{"formula": "LaAl3O6", "sg": "C2/c", "case": "(001) surface, 5.4 Å film", "xc": "HISS", "computed minimum direct band gap [eV]": 5.800}
{"formula": "ordered Cd0.2Hg0.8S0.2Se0.8(1 0 0)", "sg": "I-4m2, No. 119", "case": "8.6 Å thick", "xc": "HISS", "computed minimum direct band gap [eV]": 1.715}
{"formula": "ordered CdSe0.6Te0.4(0 1 0)", "sg": "R3m, No. 160", "case": "4.4 Å thick", "xc": "HSE06", "computed minimum direct band gap [eV]": 2.731, "measured": "CdSe0.6Te0.4 (hexagonal, P63mc): band gap = 1.55 eV (film, optical absorption)"}
{"formula": "Sr5N2Se2", "sg": "C2/m, No. 12", "xc": "r²SCAN-L", "computed minimum direct band gap [eV]": 1.010}